Computed values

c-zirconium(IV) oxide (under 7.5 GPa) was studied in mBJ, where its computed band gap equals 4.5 eV. In experiments on ZrO2 (cubic fluorite, Fm-3m) at ambient pressure, the band gap is 5.8 eV (indirect). rhombohedral Zn2SnGeO6 [#146] (+3% (10-10) biaxial strain) was studied in PBE+U, where its computed band gap equals 1.1 eV. Within LDA, AsSb3 [Cm] (+0.5% biaxial strain in the (100) plane) is found to have a computed band gap of 0.0 eV. NaLiTaNbO6 [R3] was studied in HSEsol, where its computed band gap equals 4.6 eV. Within PBE+D3, orthorhombic SnSiO4 [#65] ([100] axis strained uniaxially by +1.6%) is found to have a computed band gap of 1.4 eV. tetragonal Sc2O2Te [#139] was studied in GGA-PBEsol (remark: doubtful: the gap is so narrow that the bands may be crossed or inverted), where its computed band gap equals 0.0 eV. Within LDA, monoclinic CoPt2NiSi4 [#6] (under 3 GPa) is found to have a computed band gap of 0.0 eV. tetragonal VTiTaC3 [#107] (-1.6% (001) biaxial strain) was studied in r²SCAN, where its computed band gap equals 0.0 eV. Within revPBE, cubic Ag4Br3Cl [#221] is found to have a computed band gap of 0.8 eV. tetragonal PbSnF2Br2 [#99] (same cell size and shape as PbSnF2Cl2) was studied in HSE06@PBE, where its computed band gap equals 2.8 eV. trigonal Mo2Se3Te [#156] was studied in PBE+D2, where its computed band gap equals 0.6 eV. Experimentally, Mo2Se3Te (alloy, P63/mmc) has an optical gap of 1.42 eV (1 layer, photoluminescence peak). Within LDA (VWN), ScNaSn [F-43m] is found to have a computed band gap of 0.0 eV. Within PBE+D3(BJ), monoclinic CdZn3O4 [#8] ([100] axis strained uniaxially by -1%) is found to have a computed band gap of 0.5 eV. As measured, CdZn3O4 (alloy, P63mc) has a band gap of 2.46 eV (film, near-band-edge luminescence). Within GGA-PBE, tetragonal AuCu2AsS4 [#111] is found to have a computed band gap of 0.0 eV. Within HSE, hexagonal Mo2SSe3 [#187] is found to have a computed band gap of 0.9 eV. rhombohedral Na2NbPO6 [#155] was studied in PBE0, where its computed band gap equals 4.3 eV.